{"compound": "gas-phase dissociative ionization e⁻ + GaMeF → GaMe⁺ + F + 2 e⁻", "method": "PBE0-D3(BJ)//ωB97X-D3(BJ)", "remark": "not checked against measurements", "thermodynamic threshold (T = 0 K) [eV]": 11.73}
{"compound": "Mo", "space_group": "Im-3m", "system": "interstitial Ar, under 1 bar of Ar, if no compound forms", "method": "r²SCAN+rVV10 on rescaled r²SCAN geometries", "remark": "not checked against measurements", "log₁₀ solubility of Ar (Ar/host atomic ratio) at 100 °C": -179.9, "log₁₀ solubility of Ar (Ar/host atomic ratio) at 400 °C": -102.6, "log₁₀ solubility of Ar (Ar/host atomic ratio) at 800 °C": -66.8}
{"compound": "amorphous HfO2 surface bearing 6.7 OH groups per nm²", "system": "reaction [C4H9S]* + HfCp2Me2 → Me* + [C4H9S]Hf(C5H5)2Me (HfCp2Me2 = bis(cyclopentadienyl)dimethylhafnium) at a full inhibitor layer of butanethiol (bound by BuSH + OH* → C4H9S* + H2O; 3.3 per nm²), less one molecule per cell,, 1.19 nm² periodic slab model", "method": "HSE06-D3(BJ)//r²SCAN+rVV10", "remark": "not checked against measurements; an unconfirmed saddle; one patch of a glass that a learned potential made", "transition-state energy relative to the separated reactants [eV]": 0.26, "activation energy Ea referenced to the adsorbed state [eV]": 1.17}
{"compound": "clean (010)-oriented NiSi surface (Pnma convention, b shorter than a and c)", "system": "C atom (bonded to 3 H and N; one of 6 alike) of intact adsorbed SiH(NMe2)3, coverage = 0.89/nm2", "method": "r²SCAN on r²SCAN+rVV10 geometries", "remark": "the thin slab distorts; the surface is metastable, as it has a lower form; at best metastable, as a reacted form is lower; the hole is probably overscreened in this small cell; a charge-transfer final state, so the main line may lie higher", "Bader charge of C with the core hole (hole charge included) [e]": -0.79, "adsorbate Bader electron gain in the core-hole state (overstates charge transfer)": 0.61}
{"compound": "amorphous In-Zn oxide (In:Zn = 1:1)", "system": "In atom (bonded to 6 O; to 5 O without the defect; 2.95 Å from the defect) at interstitial H (charge -1; as a hydroxyl; nearest metals Zn at 2.5 Å, In at 2.6 Å, In at 2.7 Å, Zn at 2.8 Å and In at 2.8 Å)", "method": "r2SCAN meta-GGA", "remark": "such values missed their lab check, which had only other elements; a learned potential made the glass; it may ionize in a larger cell; metals trap two of the electrons, and in HSE06 such forms are almost never as stable as charge +1; includes a lasting rearrangement of the glass", "quadrupole coupling constant C_Q of ¹¹⁵In [MHz]": -274, "η (EFG)": 0.50}
{"compound": "SrPt2As2", "space_group": "P4/nmm, tetragonal", "system": "at the r2SCAN equilibrium geometry", "method": "LAK", "G/A (ballistic) across (001) [×10¹⁵ S/m²]": 0.226, "G/A (ballistic) across (100) [×10¹⁵ S/m²]": 0.575, "G/A (ballistic) across (110) [×10¹⁵ S/m²]": 0.567, "G/A (ballistic) across (101) [×10¹⁵ S/m²]": 0.538, "G/A (ballistic) across (111) [×10¹⁵ S/m²]": 0.552}
{"compound": "amorphous mixed oxide of indium, gallium and zinc in the atomic proportions 1:1:4", "system": "Ga atom (bonded to 4 O at 1.81 to 1.87 Å), quenched sample no. 1, free of defects", "method": "HSE06 on r²SCAN geometries", "remark": "such values missed their lab check; a learned potential made the glass; the sign means little, as η is near 1", "nuclear quadrupole coupling constant C_Q of ⁷¹Ga [MHz]": 13.4}
{"compound": "m-ZrO2", "system": "Cr substituting for Zr, total magnetic moment 3 μB for q = -1 and 4 μB for q = -2", "method": "r2SCAN meta-GGA", "remark": "the host also self-traps holes; such energies were too low in their lab check", "Eem for hole capture at q = -2 (vertical, if radiative) [eV]": 1.93}
{"compound": "gaseous Hf(CF3)(OMe)3", "method": "PBE0-D3(BJ)", "Hf-C bond length (central atom to ligand) [Å]": 2.308, "Hf-O bond length (central atom to ligand) [Å]": 1.898, "intrinsic atomic orbital charge on the central Hf [e]": 1.50, "Bader charge of the central Hf atom [e]": 2.58}
{"compound": "the gas-phase dissociation AlCl(NiPr2)⁺ → AlCl⁺ + NiPr2", "method": "ωB97M-V//ωB97X-D3(BJ)", "remark": "not checked against measurements", "ΔE of dissociation at 0 K [eV]": 4.87}
{"compound": "W substituting for Si at the coincidence interface of tetragonal WSi2(110) with Ti-terminated TiN(111)", "system": "most stable site, one antisite atom per 0.71 nm², matched at 4:9 surface cells, rotated by 0.2°, TiN strained by 1.2% and 0.4%", "method": "r2SCAN meta-GGA", "remark": "an idealized interface, with no sites tried inside the TiN", "site volume of the W antisite atom by Voronoi analysis [Å^3]": 14.7}
{"compound": "bare Ru(0001)", "system": "TiCl4 adsorbed on a full inhibitor layer of acetylacetone (enol) (bound by Hacac → C5H7O2* + ½ H2; 2.5 per nm²), less one molecule per cell,, 1.57 nm² cell, gas at 10 Pa", "method": "transition-state theory on rev-vdW-DF2//r²SCAN+rVV10", "remark": "not checked against measurements; with estimated vibrations", "base-10 logarithm of the equilibrium fractional coverage of the intact adsorbate at 250 °C, without reactions": -2.9}
{"compound": "diamond cubic Si", "space_group": "Fd-3m", "system": "Al on Si's site next to Au on Si's site, net spin 1 μB at charge -1 and 0 μB at charge -2", "method": "r2SCAN meta-GGA", "remark": "one charge would lose its carrier to a band; such values missed their lab check", "lattice relaxation energy in charge state -1, starting from the relaxed structure of charge state -2 [eV]": 0.08, "dimensionless Huang–Rhys coupling constant S for the defect relaxing in charge state -1 from its charge -2 geometry": 5.4, "ħω_eff, charge state q = -1, along the -1/-2 configuration coordinate [meV]": 15, "lattice relaxation energy in charge state -2, starting from the relaxed structure of charge state -1 [eV]": 0.11, "dimensionless Huang–Rhys coupling constant S for the defect relaxing in charge state -2 from its charge -1 geometry": 7.4, "ħω_eff, charge state q = -2, along the -1/-2 configuration coordinate [meV]": 15}
{"compound": "InGaZnO4 in a low-density amorphous state at 5.24 g/cm³", "system": "Zn atom (bonded to 4 O; 3.09 Å from the defect) at an O vacancy holding one H (charge -1; as H on metal; the missing O was bonded to 2 Ga and 1 Zn; nearest metals Ga at 1.8 Å, Ga at 1.9 Å, Zn at 2.4 Å, Zn at 3.1 Å and Zn at 3.3 Å)", "method": "LAK on r²SCAN geometries", "remark": "such values missed their lab check; a learned potential made the glass; metals trap two of the electrons, and in HSE06 such forms are almost never as stable as charge +1", "⁶⁷Zn C_Q [MHz]": 28.5}
{"compound": "gas-phase reaction SnMe3(NH2) → SnMe3 + NH2", "method": "r²SCAN-D4//PBE0-D3(BJ)", "remark": "not checked against measurements", "BDE at 298 K [kJ mol⁻¹]": 301.5}
{"compound": "bond scission of adsorbed SiH2N(CH3)2 that gives N(CH3)2* and SiH2* on Si-terminated MoSi2(112) with the tetragonal crystal structure", "method": "RPBE//rev-vdW-DF2", "forward barrier Ea,fwd, referenced to the adsorbed reactant [eV]": 0.33}
{"compound": "amorphous In-Ga-Zn oxide (In:Ga:Zn = 1:4:1)", "system": "O atom (bonded to 2 In and 1 Ga; 2.58 Å from the defect) at interstitial H (charge +1; as a hydroxyl; nearest metals Ga at 2.5 Å, Zn at 2.5 Å, In at 3.0 Å, Ga at 3.4 Å and In at 3.4 Å)", "method": "LAK on r²SCAN geometries", "remark": "such values missed their lab check; a learned potential made the glass", "¹⁷O quadrupolar coupling constant C_Q [MHz]": 3.94}
{"compound": "amorphous SiO2 with 4.1 OH per nm²", "system": "reaction C4H10O3P* + H* → BuPO3H2 at a full inhibitor layer of butylphosphonic acid (bound by BuPO3H2 + OH* → PC4H10O3* + H2O; 3.4 per nm²), 1.45 nm² cell", "method": "r²SCAN+rVV10", "remark": "one patch of a glass that a learned potential made; the slab has a lower form", "Bader net atomic charge of the reacting Si at the saddle point [e]": 3.32, "Bader net atomic charge of the reacting H at the saddle point [e]": 0.67}
{"compound": "sinoite (Si2N2O)", "system": "B substituting for Si paired with a missing N atom, charge 0, atom: N with 1 B at 1.46 Å and 2 Si at 1.74 Å, 1.5 Å from the defect", "method": "r²SCAN ΔSCF", "remark": "such values missed their lab check", "N 1s BE shift vs. pristine crystal [eV]": 0.26, "initial-state term of ΔEB(N 1s) (defective minus perfect crystal) [eV]": 0.33, "core-hole screening component of the nitrogen 1s XPS chemical shift vs. the defect-free crystal [eV]": -0.07}
{"compound": "gaseous RuCl2(NH2)", "system": "name: amidodichlororuthenium", "method": "binary-encounter-Bethe (BEB) theory on Hartree-Fock orbitals with an ωB97M-V threshold", "remark": "not checked against measurements; Hartree-Fock's electronic state may differ from DFT's", "total cross section for ionization by electron impact at 10 eV [Å²]": 0.0779, "total cross section for ionization by electron impact at 12 eV [Å²]": 0.334, "total cross section for ionization by electron impact at 15 eV [Å²]": 1.80, "total cross section for ionization by electron impact at 20 eV [Å²]": 4.82, "total cross section for ionization by electron impact at 30 eV [Å²]": 8.95, "total cross section for ionization by electron impact at 50 eV [Å²]": 12.4}
{"compound": "LaPdGa6", "space_group": "P4/mmm, tetragonal", "method": "r2SCAN meta-GGA", "lattice parameter a [Å]": 4.392, "unit cell dimension c [Å]": 7.872, "observed": "a = 4.376, c = 7.923 Å (single crystal, single-crystal X-ray diffraction)"}
{"compound": "Si2* → 2 Si* on Rh(211)", "method": "harmonic transition-state theory on r²SCAN+rVV10//rev-vdW-DF2", "remark": "the same calculation in rev-vdW-DF2 missed its lab check on barriers; the barrier may be too low, as DFT didn't follow the whole path; the slab's lower magnetic state isn't used", "log10 of the backward rate constant in site⁻¹ s⁻¹ at 300 °C and unit coverages": 4.5}
{"compound": "the gas-phase dissociative ionization e⁻ + AlH(NH3) → Al(NH3)⁺ + H + 2 e⁻", "method": "r²SCAN-D4//ωB97X-D3(BJ)", "remark": "not checked against measurements", "thermodynamic threshold (T = 0 K) [eV]": 8.07}
{"compound": "+2 charged peroxide defect (self-trapped holes) in amorphous indium gallium zinc oxide (In:Ga:Zn = 2:3:1)", "system": "on atoms within a few Å of an O site at the top of the valence band, originally bonded to Ga at 1.89 Å, Zn at 2.12 Å, In at 2.24 Å, In at 2.33 Å, Fermi level at the conduction band minimum, against the perfect film", "method": "HISS", "remark": "a learned potential made the glass; not checked against measurements, and a related check on crystals missed; one site in one model", "defect formation energy E^f[X^q] for q = +2 [eV]": 5.08}
{"compound": "gas-phase dissociative ionization e⁻ + BMe(OH) → B(OH) + CH3⁺ + 2 e⁻", "method": "ωB97M-V//ωB97X-D3(BJ)", "remark": "not checked against measurements", "thermodynamic threshold (T = 0 K) [eV]": 12.01}
{"compound": "CoSi2", "space_group": "Fm-3m, cubic", "system": "W substituting for Si, chemical potentials bounded by the elemental phases or spontaneous vacancy formation, competing compounds not considered", "method": "r2SCAN meta-GGA", "remark": "not checked against measurements", "heat of solution of bulk tungsten at the Co-rich limit [eV]": 0.36, "heat of solution of bulk tungsten at the Si-rich limit [eV]": 0.97}
{"compound": "gas-phase dissociation Mo(PMe3) → Mo + PMe3", "method": "r²SCAN-D4//ωB97X-D3(BJ)", "remark": "not checked against measurements; a ground state's spin is unsure", "bond dissociation energy at 0 K [eV]": 0.45}
{"compound": "wz-Al0.67Sc0.33N:Mg,Ti with 2.08% Mg and 2.08% Ti as percentages of all cation sites", "system": "0 GPa, one Al30Sc16TiMgN48 quasirandom supercell, spatially uniform +P to −P switching through P6_3/mmc", "method": "HSE06 on r²SCAN+rVV10 geometries", "remark": "not checked against measurements", "polarization switching barrier [meV per formula unit]": 66.7}
{"compound": "gas-phase reaction Ti(N(CH3)2)2Cl2 → TiH(N(CH3)2)Cl2 + CH3NCH2", "method": "r²SCAN+rVV10//PBE0-D3(BJ)", "remark": "the same calculation in ωB97M-V missed its lab check on main-group barriers; the saddle lies below the separated products", "enthalpy of activation at 298 K for a single step [kJ mol⁻¹]": 202.2}
{"compound": "Si2H6 on clean Ta-terminated θ-TaN(0001)", "system": "molecular adsorption, coverage 1.12 nm⁻²", "method": "r²SCAN+rVV10", "remark": "partly dissociated, with a bond stretched by over 18%; the surface is metastable, as it has a lower form; at best metastable, as a reacted form is lower in r2SCAN+rVV10", "surface distortion energy [eV]": 0.14, "adsorbate strain energy (distortion/interaction analysis) [eV]": 3.62, "interaction energy between the distorted adsorbate and distorted surface [eV]": -9.67, "ΔEc,nl on adsorption (nonlocal dispersion term) [eV]": -0.49}
{"compound": "gaseous CoCp(CNMe)", "system": "name: (cyclopentadienyl)(methyl isocyanide)cobalt", "method": "binary-encounter-Bethe (BEB) theory on Hartree-Fock orbitals with an ωB97M-V threshold", "remark": "not checked against measurements; Hartree-Fock's electronic state may differ from DFT's", "total cross section for ionization by electron impact at 8 eV [Å²]": 0.282, "total cross section for ionization by electron impact at 10 eV [Å²]": 1.03, "total cross section for ionization by electron impact at 12 eV [Å²]": 2.01, "total cross section for ionization by electron impact at 15 eV [Å²]": 3.73, "total cross section for ionization by electron impact at 20 eV [Å²]": 7.40, "total cross section for ionization by electron impact at 30 eV [Å²]": 13.2}
{"compound": "β-Si3N4(0001) with 6.0 NH2 and 6.0 NH per nm²", "system": "reaction N-Zr(C5H5)(NMe2)2* + NH3 → N-Zr(C5H5)(NH2)(NMe2)* + HNMe2 (co-reactant's ligand exchange; following N-H* + ZrCp(NMe2)3 → N-Zr(C5H5)(NMe2)2* + HNMe2; the grafted Zr is bonded to one NH of the surface), 1.50 nm² cell", "method": "r²SCAN+rVV10", "R(H-N) in the transition-state geometry, new bond [Å]": 1.28, "R(Zr-N) in the transition-state geometry, new bond [Å]": 2.35, "TS bond length of the N–H bond that is cleaved [Å]": 1.30, "TS bond length of the Zr–N bond that is cleaved [Å]": 2.36, "lower bound on the imaginary frequency of the transition state [cm^-1]": 1172}